Computed values

orthorhombic HfZr2N [Immm], neutral nitrogen-site vacancy, 36-atom cell by PBEsol → DOS near EF (about ±0.4 eV) 0.701 states/eV per atom
calcium metagermanate perovskite [Pnma], vanadium incorporated on the germanium sublattice, 1 in 8 by HSE06 → ΔE_sub -3.04 eV
(110)-oriented tetragonal ordered PbS0.5Se0.5 surface [I4_1/amd], 10.6 Å film by HSE06 → computed band gap 0.48 eV; vs experiment: bulk PbS0.5Se0.5 (alloy, Fm-3m): band gap 0.33 eV (300 K)
Ni3AuIn2 [P-6m2], neutral In vacancy (9-fold site), 36-atom cell by TM → DOS near EF (about ±0.4 eV) 0.905 states/eV per atom
hexagonal Sc3RuGa2Al3 [P-62m] by PBEsol → bulk modulus B 106 GPa
tetragonal CoNi2CuAl4 [P4mm], neutral copper-site vacancy, 32-atom cell, from the pure elements by PET-OMat-S (machine-learned potential) → defect formation energy 0.54 eV
tetragonal HgZn2Te3 [I-4m2] by MS1 → hole effective mass mh* harmonically averaged over directions 0.107 m0
Ti5Mo [P-1], (110) surface, 7.9 Å film by LDA → DOS near EF (about ±0.2 eV) 1.639 states/eV per atom
monoclinic Hf4Zr3C3N4 [Cm], boron incorporated on the carbon sublattice (site 2 of 3), 1 in 9 by r2SCAN → cell length a 5.650 angstrom, cell parameter along the b axis 3.263 angstrom, unit-cell parameter c 18.74 angstrom, average distance from the impurity site to the 6 nearest atoms 2.317 angstrom, relative variation of the volume per atom 0.580 %
(010)-oriented orthorhombic MgIn3Sn2 surface [Cmmm], 14.3 Å film by PBEsol (remark: doubtful) → DOS near EF (about ±0.2 eV) 0.517 states/eV per atom
In5P2As2Sb [Cm] by HSE06 → cell length a 14.34 angstrom, cell parameter along the b axis 4.320 angstrom, unit-cell parameter c 10.58 angstrom, D_calc 5.290 g/cm^3, mean nearest-neighbour distance 2.601 angstrom, lattice angle β of the conventional cell 119.6 degrees
monoclinic CdHgZn6Te8 [Cm], neutral tellurium-site vacancy (site 2 of 8), 32-atom cell by optB88-vdW → computed largest energy gap near the Fermi level 0.745 eV, computed gap between the highest occupied and lowest unoccupied levels 0.745 eV
CsRbAg2HfSe4 [P2], neutral Cs vacancy, 36-atom cell by r2SCAN → computed largest energy gap near the Fermi level 2.197 eV, computed gap between the highest occupied and lowest unoccupied levels 0.000 eV
tetragonal Mg2YSnN [P4/mmm], neutral carbon in an interstitial position, 30-atom cell by r2SCAN → DOS near EF (about ±0.4 eV) 0.097 states/eV per atom
orthorhombic CsAlSe2 [Ama2] by PET-MAD-S 1.6+D3(BJ) (machine-learned potential) → bulk modulus B 15 GPa
(100)-oriented orthorhombic Ba2MgAs2 surface [Cmc2_1], 9.1 Å film by SCAN+rVV10 (remark: doubtful: it includes the strain energy of another functional's geometry) → surface energy 0.89 J/m²